{"compound": "TiTa₂MoO₆", "space_group": "R3, rhombohedral", "method": "vdW-DF2", "net moment [μB/atom]": 0.2}
{"compound": "FeVO₄", "space_group": "Cmmm, orthorhombic", "method": "rSCAN", "remark": "doubtful: the run may have ended in a false, metastable or unconverged electronic or spin state", "net moment [μB/atom]": 0.4}
{"compound": "CmPd₃", "space_group": "Pm3̄m, cubic", "method": "HSE06", "net moment [μB/atom]": 0.0}
{"compound": "Mn₄FeRu₃Ni₄Al₄", "space_group": "P4̄3m, cubic", "method": "BEEF-vdW", "net moment [μB/atom]": 1.0}
{"compound": "tetragonal perovskite SrRuO₃", "space_group": "I4/mcm, tetragonal", "system": "at p = 3 GPa", "method": "r²SCAN+rVV10", "net moment [μB/atom]": 0.4, "experimental value": "SrRuO3 (Pnma): net moment 0.324 μB/atom (roughly, extrapolated to 0 K, by SQUID magnetometry, on a single crystal)"}
{"compound": "SmAsO4", "space_group": "I41/a", "system": "+0.8% biaxial strain in the (001) plane", "method": "r2SCAN", "net moment [μB/atom]": 0.8}
{"compound": "Fe2Pd3Ni3", "space_group": "Pmmm", "system": "-2% biaxial strain in the (001) plane", "method": "LDA", "net moment [μB/atom]": 1.1}
{"compound": "HfFeGa₂", "space_group": "Cmcm, orthorhombic", "method": "PBEsol", "net moment [μB/atom]": 0.3}
{"compound": "Pd₃CoPtNi₇", "space_group": "Pmm2, orthorhombic", "system": "using the Fe₃CoPtNi₇ cell parameters", "method": "PBEsol", "net moment [μB/atom]": 0.6}
{"compound": "La₂NiS₄", "space_group": "Fmmm, orthorhombic", "method": "MN15-L", "net moment [μB/atom]": 0.0}
{"compound": "H₄MnO₂F₂", "space_group": "C2/m, monoclinic", "method": "HSE12s", "net moment [μB/atom]": 0.6}
{"compound": "Rb₂PuCl₆", "space_group": "P3̄m1, trigonal", "method": "HSE06", "net moment [μB/atom]": 0.4}
{"compound": "CaCoS₂O₈", "space_group": "C2/m, monoclinic", "system": "ferromagnetic alignment", "method": "HSE06", "net moment [μB/atom]": 0.2}
{"compound": "Fe₉Al₂Pt", "space_group": "P3̄m1, trigonal", "method": "HSE06", "net moment [μB/atom]": 2.2}
{"compound": "Li2CoCrO4", "space_group": "C2/m", "system": "+0.5% uniaxial strain along [001]", "method": "HSE06", "net moment [μB/atom]": 0.0}
{"compound": "MnSn2O2Cl2", "space_group": "C2/m", "system": "spins up-up-down", "method": "MS1", "net moment [μB/atom]": 0.2}